rev-vdW-DF2 predicts that the tungsten molybdenum oxide WMoO6 (P2_1/m) ((001) biaxial strain, ε = -1.5%) has a first-shell O bond distance (max.) of 1.969 Å and a strain perpendicular to the (001) plane of 2.549 %.
Experiment gives Mo5Ge3 (I4/mcm) a = 9.845, c = 4.965 Å (single crystal, single-crystal diffraction). PBE predicts that Mo5Ge3 (I4/mcm) has a lattice parameter a of 9.892 Å, a c-axis length of 4.994 Å, a volumetric mass density of 9.482 g/cm³, an average nearest-neighbor distance of 2.571 Å, a shortest center-to-vertex distance in the Ge coordination polyhedron of 2.497 Å and a first-shell Ge bond distance (max.) of 2.839 Å.
r2SCAN gives a 2D sheet of hafnium zirconium titanium sulfide HfZrTiS6 a hole effective mass (harmonic mean over directions) of 0.244 m₀.
MACE-MPA-0 (machine-learned potential) predicts that CrMoO6 (P4/mmm) has a min. optical phonon freq. at Γ (imag. as negative) of -429.4 cm⁻¹.
r2SCAN predicts that the gallium aluminum antimonide Ga6AlSb7 (Imm2) (under 3 GPa) has a lattice parameter a of 4.277 Å, a unit-cell edge length b of 29.90 Å, a c-axis length of 6.033 Å, a volumetric mass density of 5.585 g/cm³, an average nearest-neighbor distance of 2.613 Å and a shortest center-to-vertex distance in the Al coordination polyhedron of 2.625 Å.
PET-MAD-S 1.6 (machine-learned potential) predicts that a sheet of GeTe (+1% biaxial strain in its plane) has a min. optical phonon freq. at Γ (imag. as negative) of 59.85 cm⁻¹.
PBE gives the magnesium nitride Mg4N (Pm-3m) a ΔE_f of -0.19 eV/atom.
PBEsol predicts that the barium tantalum zirconium oxide Ba2TaZrO6 (P4/mmm) (with the lattice vectors of Ba2TaRuO6) has an average nearest-neighbor distance of 2.167 Å and an average of the 6 shortest interatomic distances from the Zr site of 2.031 Å.
LDA predicts that the tin tungsten molybdenum sulfide Sn2WMoS8 (Pmm2) has an atomic volume of 19.1 Å³ per atom.
r2SCAN predicts that PtNiAl3 intermetallic (P3m1) has an atomic volume of 14.8 Å³ per atom.
PBEsol predicts that PbGeSi14 (P-42m) has an atomic volume of 21.4 Å³ per atom.
PBE+U gives K2VSi2O7 (C2/c) a maximum atom-resolved spin moment of 1.010 μB.
Measurements on Au (Fm-3m) find a longitudinal speed of sound of 3.355 km/s (cubic, 0 K), a transverse speed of sound of 1200 m/s, or 1.2 km/s (293 K, hard-drawn) and a Debye temperature of 165 K (compiled low-temperature limit). EAM (force field) gives fcc gold an isotropic aggregate V_P of 3.253 km/s, a speed of sound (shear waves, polycrystal) of 1.195 km/s and a Θ_D (elastic) of 157.2 K.
SevenNet-l3i5+D3(BJ) (machine-learned potential) gives cubic perovskite potassium magnesium fluoride (Pm-3m) ((110) biaxial strain, ε = -0.5%) a ΔE vs. the undeformed cell of 0.298 meV/atom and an average in-plane stress (tensile positive) of -0.752 GPa.
Experimentally, Cu2S (P43212) has a volume of 15.02 Å³/atom (diffraction). PET-OMat-S+D3(BJ) (machine-learned potential) predicts that cubic copper(I) sulfide has an atomic volume of 13.6 Å³ per atom.
LDA predicts that the cadmium zinc oxide CdZn3O4 (C2/m) (with the lattice vectors of MgZn3O4) has an average nearest-neighbor distance of 2.048 Å and an average of the 6 shortest interatomic distances from the Cd site of 2.205 Å.
PBE gives In2ClBr (P4/mmm) (remark: doubtful) an electron effective mass of 0.18 m₀.
PET-MAD-S 1.6 (machine-learned potential) gives Na2CuSbI6 (P4/m) an atomic volume of 36.6 Å³ per atom.
PBEsol predicts that the lithium vanadium selenide Li2VSe2 (I222) has a volumetric mass density of 3.650 g/cm³, an average nearest-neighbor distance of 2.503 Å, a lattice parameter a of 5.515 Å, a unit-cell edge length b of 5.985 Å and a c-axis length of 12.28 Å.
PBE gives MoRu (R-3m) a density of states within about 0.2 eV of the Fermi energy of 1.058 states/eV per atom, an average v_F of 5.379 10⁵ m/s and an energy relative to the P-3m1 phase of 8.00 meV/atom.
LDA gives a sheet of HfTiAs2Br2 (+1% biaxial strain in its plane) (remark: doubtful) an electron affinity χ of 4.24 eV.
HSEsol gives a 2D sheet of titanium tin selenide Ti3SnSe8 (remark: doubtful: the run may have ended in a false, metastable or unconverged electronic or spin state) an ionization energy of 5.71 eV.
r2SCAN gives the aluminum molybdenum nitride AlMoN2 (P-3m1) (remark: doubtful) a ΔE_f of -0.88 eV/atom.
In the lab, unstrained BN (F-43m) shows a volume of 5.91 Å³/atom (diffraction). non-SCC DFTB (tight binding) predicts that w-boron nitride (P6_3mc) ((10-10) biaxial strain, ε = -3%) has an atomic volume of 6.0 Å³ per atom.
PBE predicts that Tb2Co2Tl intermetallic (C2/c) has a ΔE_f of -0.20 eV/atom.
GFN1-xTB (tight binding) gives NbW3Se8 (Pmm2) (-2% biaxial strain in the (010) plane) an atomic volume of 17.9 Å³ per atom.
LDA gives PbTiO4 (Cmmm) a theoretical band gap of 0.85 eV.
HSE06 gives the scandium lutetium aluminum oxide Sc2LuAlO6 (R3) a theoretical band gap of 6.51 eV.
optB86b-vdW gives CoMn intermetallic (P-6m2) an atomic volume of 10.2 Å³ per atom.
In the lab, unstrained WO2 (MoO2 type, monoclinic, P21/c) shows a density of 10.82 g/cm³ (X-ray). PBEsol predicts that rutile WO2 (P42/mnm) (+1.2% biaxial strain in the (001) plane) has a lattice parameter a of 5.026 Å, a c-axis length of 2.658 Å, a volumetric mass density of 10.68 g/cm³, an average nearest-neighbor distance of 1.989 Å, a shortest center-to-vertex distance in the O coordination polyhedron of 1.989 Å and a first-shell O bond distance (max.) of 2.054 Å.
When SnO2 (P42/mnm) at ambient pressure is measured, the volume is 11.91 Å³/atom (diffraction). rigid-ion Morse (force field) predicts that rutile SnO2 (P42/mnm) (at 12 GPa) has an atomic volume of 11.4 Å³ per atom.
PBEsol predicts that B2 AgMg (Pm-3m) (remark: without LO-TO splitting) has a highest Γ-point phonon frequency of 210 cm⁻¹.